Calculated properties

With DFT-HSE06, we obtain for Be5MgS2Te4 (space group P3m1, No. 156) (+3% [0001] uniaxial strain, lateral dimensions fixed) a calculated minimum direct band gap of 1.597 eV, a ΔE vs. the undeformed cell of 8.226 meV atom⁻¹ and a uniaxial tensile stress (negative in compression) of 4.054 GPa. Calculations on ZnMg3O4 (space group C2/m, No. 12) (under 3 GPa) with HSEsol yield a calculated minimum direct band gap of 5.686 eV. Calculations on BeCdO2 (space group I-42d) (at 3 GPa) with DFT (LDA) yield a calculated minimum direct band gap of 1.544 eV. Calculations on wolframite-type magnesium molybdate with DFT-HSE06 yield a calculated minimum direct band gap of 3.960 eV. When MgMoO4 (C2/m) is measured, the optical gap is 4.97 eV (the energy at which the edge's Urbach tails converge, from 100 to 500 K, by optical absorption, on a single crystal). With DFT-HSE06, we obtain for ZnCdMg2Se4 (space group Cm, No. 8) (+1.6% (001) biaxial strain, out-of-plane dimension fixed) a calculated minimum direct band gap of 2.503 eV. With GW (G₀W₀@HSE06), we obtain for B2PSb (space group R3m, No. 160) a calculated minimum direct band gap of 1.909 eV. With DFT-r2SCAN, we obtain for gallium(III) selenide (space group Imm2, No. 44) (keeping the Ga2S3 lattice) a calculated minimum direct band gap of 1.421 eV. In the lab, unstrained Ga2Se3 (α, sphalerite, F-43m) shows a smallest direct gap of 2.1 eV. Calculations on tetragonal scheelite BiVO4 (space group I41/a) with HSEsol yield a calculated minimum direct band gap of 3.385 eV. With TASK, we obtain for Na2HgSe2 (space group I4/mmm) a calculated minimum direct band gap of 2.694 eV. Calculations on Cd2SnNa2Te4 (space group C2/m, No. 12) with DFT-HSE06 yield a calculated minimum direct band gap of 1.518 eV. With DD-RSH-CAM, we obtain for SnInF5 (space group Immm, No. 71) (+1.5% (001) biaxial strain, out-of-plane dimension fixed) a calculated minimum direct band gap of 5.950 eV. Calculations on CuLi2AsS4 (space group I-42m, No. 121) with PBEsol+D3+SOC yield a calculated minimum direct band gap of 1.169 eV.